Calculated properties

TaNbN2 [P3m1] was studied in PET-OMAD-S (machine-learned potential), where its formation energy per atom equals -0.89 eV/atom.
Within GW (G₀W₀@PBE), cubic lead titanate (input space group Pmmm, No. 47) is found to have a calculated band gap of 2.83 eV.
Within PBEsol, orthorhombic YScInN₃ [Imm2] (with the lattice vectors of YScGaN₃) is found to have a harmonic mean of the directional hole effective masses of 0.546 m_e.
hexagonal MnCoGe [P6₃/mmc] was studied in PBE, where its electronic DOS in a window of about ±0.2 eV centered on the Fermi energy equals 0.749 states/eV per atom, its spin polarization P close to the Fermi level equals -7.61 % and its maximum local spin moment equals 2.381 μ_B. When MnCoGe (P63/mmc) is measured, the ordered moment is 2.4 μB (hexagonal Ni2In-type, for Mn, NMR).
Within PET-OMAD-S (machine-learned potential), tetragonal In₂GaSb₃ [I-4m2] is found to have a volume of 32.5 Å3/atom.
Within PBEsol+D3, tetragonal AlBN₂ [P-4m2] (+1% equibiaxial strain in (100)) is found to have a volume of 8.2 Å3/atom.
tetragonal ordered Ta₀.₅Nb₀.₅Se₄ [P422] (-1.5% equibiaxial strain in (001)) was studied in PET-OMAD-S (machine-learned potential), where its volume equals 21.4 Å3/atom.
Within PET-MAD-S 1.6 (machine-learned potential), anti-CdCl2-type Cs2O [R-3m] (remark: doubtful: it relaxed to a cell whose proportions differ from the given one's by over 8%) is found to have a lowest optical phonon frequency at Γ (imaginary shown as negative) of 54.02 cm-1.
Within PBEsol, a two-dimensional (2D) nanosheet of W₃S₄Se₂ (uniaxial strain ε_xx = -3%, x ∥ shortest lattice vector) (remark: doubtful) is found to have an E_vac − E_CBM of 3.43 eV.
orthorhombic ordered Si₀.₅Ge₀.₂₅Sn₀.₂₅ [Pmma] (+1.6% strain applied along the [100] axis) was studied in SevenNet-0 (machine-learned potential), where its volume equals 24.5 Å3/atom.
Within PBE, tetragonal Pb₂TiSnO₆ [P4/mmm] (under 15 GPa) is found to have a volume of 12.3 Å3/atom.
Within PBE, cubic AlCo [Pm-3m] (with the lattice vectors of TiCo) is found to have a magnetization M of 0.00 μ_B/atom.
Within PBE+D3(BJ), trigonal VAsCl [P3m1] is found to have an a-axis lattice constant of 3.181 Å, a unit-cell parameter c of 17.82 Å, a ρ of 5.145 g/cm3, an average distance from each atom to its closest neighbor of 2.420 Å, a shortest V–X distance (X in the first shell) of 2.380 Å and a maximum first-shell bond length around vanadium of 2.512 Å.
Within LDA, Mg2STe [P3m1] is found to have a calculated minimum direct band gap of 1.356 eV.
Within PBE+D2, 1T-niobium ditelluride [P-3m1] is found to have a volume of 26.8 Å3/atom. When NbTe2 (C2/m) is measured, the volume is 26.20 Å³/atom (diffraction).
Ga2AlP3 [I-4m2] was studied in PBEsol, where its θ_D from the mean sound velocity equals 457.6 K.
Within SCAN, rhombohedral HfZrCN [R3m] is found to have an electronic DOS in a window of about ±0.2 eV centered on the Fermi energy of 0.229 states/eV per atom and an average band velocity magnitude at E_F of 8.784 10⁵ m/s.
Within PBE, monoclinic In₂AlGaMg₂O₈ [Pm] (+3% strain applied along the [001] axis) is found to have a volume of 11.9 Å3/atom.
hexagonal SiAs₂O₇ [P6₃/m] was studied in PBE, where its average high-frequency dielectric constant equals 3.218, its directionally averaged long-wavelength refractive index equals 1.794 and its birefringence (n_e − n_o) equals -0.001.
Within TPSS, hexagonal Be₂Hf₂AlSb [P-6m2] (remark: doubtful: it includes the strain energy of another functional's geometry) is found to have a formation energy per atom of -0.20 eV/atom.
Within r²SCAN, monoclinic ordered Sn₀.₂₅Ge₀.₇₅Se [C2/m] (-1% equibiaxial strain in (001)) is found to have a volume of 23.2 Å3/atom.
Within PBEsol, monoclinic TaWMoSi₆ [Cm] (shear strain of +3% between the [100] and [010] directions) is found to have an electronic DOS in a window of about ±0.2 eV centered on the Fermi energy of 0.253 states/eV per atom, a strain energy of 7.964 meV per atom and a σ_shear of 6.182 GPa.
hexagonal boron nitride ((0001) in-plane biaxial strain of +2%, no out-of-plane cell relaxation) was studied in optB88-vdW, where its electron effective mass m* equals 0.51 m_e.
monoclinic Al₂TaNbO₈ [Cm] (+1.2% equibiaxial strain in (001)) was studied in PET-MAD-S 1.6 (machine-learned potential), where its strain energy equals 3.963 meV per atom and its half-trace of the in-plane stress tensor (compression negative) equals 4.454 GPa.
Within PBEsol, Hg4S3Te [P3m1] is found to have a ρ of 7.701 g/cm3, an average distance from each atom to its closest neighbor of 2.581 Å, an a-axis lattice constant of 4.266 Å, a unit-cell parameter c of 14.04 Å and a Hg-site bond length averaged over the 4 nearest neighbours of 2.624 Å.
Within PBE, hexagonal TaCo₆Ge₆ [P6/mmm] is found to have an electronic DOS in a window of about ±0.4 eV centered on the Fermi energy of 0.771 states/eV per atom.
Within PBE+U, tetragonal Fe₂NiF₆ [P4₂/mnm] is found to have a formation energy per atom of -2.52 eV/atom.
orthorhombic HfZr₂N₃ [Cmcm] ((001) in-plane biaxial strain of -3%, no out-of-plane cell relaxation) was studied in LAK, where its electronic DOS in a window of about ±0.4 eV centered on the Fermi energy equals 0.274 states/eV per atom.
orthorhombic titanium aluminide (TiAl) [Cmmm] (with the lattice vectors of MoAl) was studied in rev-vdW-DF2, where its electronic DOS in a window of about ±0.2 eV centered on the Fermi energy equals 1.065 states/eV per atom.
rhombohedral ordered Cs₀.₅Rb₀.₅F [R-3m] was studied in RPBE, where its volume equals 28.3 Å3/atom.
Within SCAN, delafossite copper scandium oxide [R-3m] is found to have an electron effective mass m* of 0.69 m_e.
pyrite-type magnesium ditelluride (+3% equibiaxial strain in (111)) was studied in LDA, where its calculated band gap equals 1.04 eV.